Calculated properties

tetragonal AgCuAl6 (P4/mmm, tetragonal), -0.8% biaxial strain in the (001) plane by LDA → volume 15.1 Å3/atom
orthorhombic Fe2Pt3Ni3 (Cmmm, orthorhombic), at 20 GPa by PBE → volume 12.1 Å3/atom
hexagonal In2GaAlSe6 (P-6m2, hexagonal), at 0.5 GPa by PET-MAD-S 1.6+D3(BJ) (machine-learned potential) → volume 24.0 Å3/atom
rhombohedral ScAlO3 (scandium aluminate) (R3c, rhombohedral) by PBE → volume 10.0 Å3/atom [expt.: ScAlO3 (Pnma): volume = 9.30 Å³/atom (293 K, diffraction)]